DFT results

[DFT (r2SCAN)] Cu2 Ge1 Te4 Tl2(112) surface (space group Ibam) (remark: perhaps lowered by a distortion): surface energy = 0.18 J/m^2
[DFT (r2SCAN)] NiGe(BO3)2 (space group R-3): calculated direct band gap = 3.27 eV
[r²SCAN+U] Co7 Nb8 O48 Sc1 Sr16 (space group Fm-3m): modulus of rigidity = 114 GPa, Young's modulus of elasticity = 284 GPa
[DFT (r2SCAN)] Ta2Mn3Ir (space group R-3m): K0 = 178 GPa
[DFT (r2SCAN)] hydrophilite (CaCl₂): total magnetic moment per atom = 0.00 Bohr magnetons per atom
[RPBE] CsCl-type IrGa(110) surface, slab: large: energy of adsorption of CO (GGA-RPBE) = -1.683 eV
[hybrid DFT (HSE06)] Al4SiC4 (space group P63mc): calculated direct band gap = 2.67 eV, theoretical density = 3.05 g/cm^3, energy relative to the most stable decomposition products = 51 meV atom⁻¹; vs observed: smallest direct gap = 3.2 eV (hexagonal wurtzite-type Al4SiC4, phase modulated spectroscopic ellipsometry), density = 3.03 g/cm³ (hexagonal)
[r²SCAN+rVV10] Be2 Ge1 N4 Si1(210) surface (space group Pc): surface energy = 2.54 J/m^2
[r²SCAN+rVV10, Reuss's bound at 300 K] Bi6 O12 W1 (space group R-3): r2SCAN-calculated K_Reuss at 300 K = 75.2 GPa
[r²SCAN+rVV10] rubicline (RbAlSi₃O₈): K0 = 64 GPa
[r²SCAN+rVV10] Ag1 Te1 Y4 (space group P2₁/m): theoretical density = 5.92 g/cm^3, energy relative to the most stable decomposition products = 35 meV atom⁻¹, cohesive energy = 4.45 eV per atom, DOS at the Fermi level = 0.60 per eV per atom
[the study of a defect (r²SCAN, against HSE06's band edges, with one trapped carrier's self-interaction removed)] Bi2 Br1 O4 Sm1 (space group P4/mmm), point defect Ca_{Sm}: E_form (mid-gap Fermi level, growth conditions favoring the defect) = 0.36 eV
[r²SCAN+rVV10] As1 Au1 Te1 (space group C2/m): K0 = 44 GPa
[r²SCAN+rVV10] H2 Na1 P1(010) surface (space group C2/c): surface energy = 0.19 J/m^2
[DFT (r2SCAN)] Fe13 Sb3 (space group Pm-3m): theoretical density = 8.48 g/cm^3, energy relative to the most stable decomposition products = 92 meV atom⁻¹, cohesive energy = 4.18 eV per atom, DOS at the Fermi level = 0.75 per eV per atom
[r²SCAN+rVV10] Sb1 Sc3 Te2 (space group R3m), nonmagnetic calculation: calculated band gap = 0.00 eV